DFT results

Q: What does HSE06 hybrid DFT give for tetragonal Zn<sub>2</sub>ScPN<sub>4</sub> (I-4, #82) (on the lattice of Zn2GaPN4)?
A: The calculated E<sub>g</sub> is 3.29 eV.

Task: estimate the DFT-LDA result for Hf2FeIr3 (Cmmm) (+0.75% uniaxial strain along [001]).
Answer: calculated E<sub>g</sub> 0.00 eV

Task: estimate the DFT (PBEsol) result for La2Sb4O8BrCl (I4/mmm).
Answer: calculated E<sub>g</sub> 0.41 eV

Q: What does HISS+SOC give for tetragonal Ca<sub>5</sub>Ga<sub>4</sub>Ge (P4/mmm, #123)?
A: The calculated E<sub>g</sub> is 0.00 eV.

Q: What does DD-r²SCANH give for monoclinic C<sub>8</sub>H<sub>6</sub>S<sub>2</sub> (P2<sub>1</sub>/c, #14)?
A: The calculated E<sub>g</sub> is 4.77 eV.

When AgGaS2 (I-42d) is measured, the band gap is 2.64 eV (chalcopyrite, 298 K, direct).
Task: estimate the r²SCANh result for chalcopyrite AgGaS2 (I-42d).
Answer: calculated E<sub>g</sub> 2.19 eV

Q: What does DD-RSH-CAM give for monoclinic MgZn<sub>2</sub>Te<sub>3</sub> (Cc, #9)?
A: The calculated E<sub>g</sub> is 2.71 eV.

Task: estimate the MS-PBEl result for monoclinic Zr<sub>2</sub>Ti<sub>2</sub>MoC<sub>4</sub> (Cm, #8).
Answer: calculated E<sub>g</sub> 0.00 eV

Q: What does DFT (PBEsol) give for trigonal Ni<sub>2</sub>Ag<sub>4</sub>Cu<sub>3</sub>Sn<sub>3</sub> (P3m1, #156)?
A: The calculated E<sub>g</sub> is 0.00 eV.

In experiments on YScO3 (phase not stated), the band gap is 5.8 eV (film, co-sputtered on Ge).
Task: estimate the HSE12s result for YScO3 (Pnma) (-1% uniaxial strain along [001]).
Answer: calculated E<sub>g</sub> 6.72 eV

Task: estimate the DFT-LDA result for rhombohedral RbPdF<sub>6</sub> (R-3m, #166).
Answer: calculated E<sub>g</sub> 0.00 eV

Q: What does HSEsol give for MgZn3S2TeSe (Pm)?
A: The calculated E<sub>g</sub> is 2.00 eV.

Task: estimate the WC result for BeCd6Te7 (R3).
Answer: calculated E<sub>g</sub> 0.96 eV

Task: estimate the MS-B86bl result for monoclinic Ta<sub>5</sub>Sb (P2/m, #10).
Answer: calculated E<sub>g</sub> 0.00 eV

Q: What does HSE06 hybrid DFT give for monoclinic Ni<sub>2</sub>AgCu<sub>5</sub> (C2/m, #12) (+3% uniaxial strain along [001], other dimensions held)?
A: The calculated E<sub>g</sub> is 0.00 eV.

Task: estimate the PBEsol+DMFT result for orthorhombic Fe<sub>5</sub>Pb (Cmmm, #65).
Answer: calculated E<sub>g</sub> 0.00 eV

When Cd0.5Ca0.5O (alloy, Fm-3m) is measured, the optical gap is 2.83 eV.
Task: estimate the HSE06 hybrid DFT result for tetragonal CaCdO<sub>2</sub> (P4/mmm, #123).
Answer: calculated E<sub>g</sub> 1.75 eV

Task: estimate the revPBE0 result for tetragonal Ag4CuAuNb2Te8 (I-4m2, tetragonal) (at 1.5 GPa).
Answer: calculated E<sub>g</sub> 2.34 eV

Task: estimate the r2SCAN meta-GGA result for orthorhombic Ag<sub>2</sub>FeSnS<sub>4</sub> (Fmm2, #42) (+2% biaxial strain in the (001) plane, other dimensions held).
Answer: calculated E<sub>g</sub> 0.28 eV

Task: estimate the HSE06 hybrid DFT result for monoclinic CdHg<sub>3</sub>Mg<sub>4</sub>S<sub>2</sub>Se<sub>6</sub> (Cm, #8).
Answer: calculated E<sub>g</sub> 1.20 eV

Task: estimate the HSE06 hybrid DFT result for orthorhombic YInPb<sub>2</sub>O<sub>7</sub> (Imma, #74).
Answer: calculated E<sub>g</sub> 1.56 eV

Q: What does r2SCAN meta-GGA give for tetragonal Hf<sub>2</sub>Ni<sub>2</sub>AlAs (I-42d, #122) (-1% uniaxial strain along [001])?
A: The calculated E<sub>g</sub> is 0.65 eV.

Task: estimate the GW (G₀W₀@PBE) result for tetragonal calcium acetylide (I4/mmm, #139).
Answer: calculated E<sub>g</sub> 2.99 eV

Q: What does revM06 give for trigonal MgCd<sub>3</sub>Zn<sub>2</sub>S<sub>6</sub> (P3m1, #156) (-1% biaxial strain in the (11-20) plane)?
A: The calculated E<sub>g</sub> is 3.95 eV.

Q: What does optB86b-vdW give for Pd2Pt4Ge3 (Amm2) (-1% uniaxial strain along [010])?
A: The calculated E<sub>g</sub> is 0.00 eV.

As measured, unstrained NbSe2 (P63/mmc) has a band gap of 0 eV (a metal, no gap).
Q: What does mBEEF give for 1T-niobium diselenide (+2.4% uniaxial strain along [11-20])?
A: The calculated E<sub>g</sub> is 0.00 eV.

Q: What does HSE06 hybrid DFT give for tetragonal LaIrC<sub>2</sub> (P4<sub>1</sub>, #76)?
A: The calculated E<sub>g</sub> is 0.00 eV.

Task: estimate the HSE06 hybrid DFT result for Mg5Zr4 (I4/mmm) (-2% biaxial strain in the (110) plane).
Answer: calculated E<sub>g</sub> 0.00 eV

Task: estimate the r2SCAN meta-GGA result for monoclinic Nb<sub>4</sub>Pt<sub>2</sub>In<sub>5</sub> (P2/m, #10).
Answer: calculated E<sub>g</sub> 0.00 eV

Task: estimate the MS2 result for orthorhombic Sn<sub>4</sub>Ge<sub>3</sub>Si<sub>3</sub> (Imm2, #44) (remark: doubtful: so small a gap may close between the k-points).
Answer: calculated E<sub>g</sub> 0.09 eV

Q: What does HSE12s give for orthorhombic MgZnNa<sub>4</sub>Si<sub>2</sub>Se<sub>8</sub> (Amm2, #38) (at 3 GPa)?
A: The calculated E<sub>g</sub> is 2.44 eV.

Q: What does SCAN give for cubic TaIrAgAl (F-43m, #216)?
A: The calculated E<sub>g</sub> is 0.15 eV.